According to PBEsol, ordered Ba$_{0.5}$Sr$_{0.5}$ZrO$_{3}$ in No. 44 (biaxially strained by -2% in the (010) plane) has a longest Ba bond length in the first coordination shell of 3.148 Å and an ε$_{⊥}$ (normal to the (010) plane) of 1.256 %.
At the r2SCAN level, KAu5 in P6/mmm shows an atomic volume of 21 Å^3/atom. In experiments on it, the volume is 20.75 Å³/atom (diffraction).
According to r2SCAN, WMoN2 in Pmm2 (+1.5% uniaxial strain along [010], other dimensions held) (remark: without LO-TO splitting) has an ω$_{max}$(Γ) of 579 cm⁻¹.
According to GFN1-xTB (tight binding), Ga7P4As2Sb in Cm has a bulk modulus of 63 GPa.
At the PBEsol level, hcp Ru in P63/mmc (remark: without LO-TO splitting) shows an ω$_{max}$(Γ) of 268 cm⁻¹.
According to r2SCAN, ordered Mo$_{0.5}$W$_{0.5}$O$_{3}$ in No. 99 (remark: doubtful) has an effective mass of electrons of 0.26 m_e.
According to PBEsol, Ta$_{2}$MoCo$_{9}$ in No. 166 (-0.8% uniaxial strain parallel to [0001]) has a D(E) averaged from about 0.4 eV below to about 0.4 eV above E$_{F}$ of 0.972 states/eV per atom, an E$_{strained}$ − E$_{unstrained}$ of 1.068 meV/atom and a uniaxial stress (+ tensile, − compressive) of -3.658 GPa.
At the TPSS level, cubic perovskite SrZrO$_{3}$ shows an atomic volume of 14 Å^3/atom. In experiments on SrZrO3 (Pnma), the volume is 13.79 Å³/atom (diffraction).
According to mBJ, Pb$_{3}$Ti$_{2}$SnO$_{9}$ in No. 8 has an effective mass of electrons of 1.23 m_e.
According to MACE-MPA-0 (machine-learned potential), Mg$_{6}$SeTe$_{5}$ in No. 65 (biaxially strained by +2.4% in the (001) plane) has an E$_{strained}$ − E$_{unstrained}$ of 6.102 meV/atom and an average of the two in-plane principal stresses (tension taken as positive) of 1.472 GPa.
At the PBEsol level, Lu$_{2}$CoIn$_{3}$ in No. 194 (+1.2% uniaxial strain parallel to [0001]) shows a strain averaged over the two transverse directions of -0.288 %.
At the PBEsol level, B$_{2}$NP in No. 160 (+2.4% uniaxial strain parallel to [0001]) shows an E$_{strained}$ − E$_{unstrained}$ of 8.665 meV/atom and a uniaxial stress (+ tensile, − compressive) of 13.22 GPa.